First-principles data

We ran PET-MAD-S 1.6 (machine-learned potential) on a neutral Si-on-W antisite (Si(W)) in tetragonal WSi₂ (27-atom supercell, Si-rich conditions) and found that its energy of formation is 3.65 eV.
We ran PET-OMat-S (machine-learned potential) on Zr2Co2BiSb in P-4m2 and found that its mixing energy relative to ZrCoBi and ZrCoSb in the F4̄3m structure is 5.071 meV/atom.
When In substituting for Ni in NiZrF6 in Fm-3m (1 in 4) is calculated with PBEsol+U (remark: doubtful: the moment doesn't fit the electron count, so bands are partly filled on this k-mesh), the total magnetization of the cell is 5.519 μ_B and the largest atomic spin magnetic moment is 1.703 μ_B.
When ordered AlP₀.₅As₀.₅ in No. 160 is calculated with DFT-PBEsol, the theoretical energy gap is 1.25 eV.
We ran DFT-PBE on Sc₃Zr₃FeTe₂ in No. 38 and found that its average volume per atom is 21.5 Å³ per atom.
When ordered Ge₀.₈Si₀.₂ in No. 12 is calculated with DFT-r2SCAN, the theoretical largest spacing between adjacent energy levels near the Fermi level is 0.504 eV and the theoretical highest occupied to lowest unoccupied eigenvalue gap is 0.504 eV. Experimentally, Ge0.8Si0.2 (diamond, random alloy, Fd-3m) has a band gap of 0.85 eV (300 K).
We ran DFT-PBE on a neutral Si monovacancy (V(Si)) in Si₄GeC₃ in No. 215 (32-atom cell, μi = μi(pure element)) and found that its energy of formation is 1.35 eV.
When rock-salt ZrC in Fm-3m is calculated with SevenNet-0 (machine-learned potential), the average volume per atom is 13.2 Å³ per atom. As measured, ZrC (Fm-3m) has a volume of 12.98 Å³/atom (298 K, diffraction).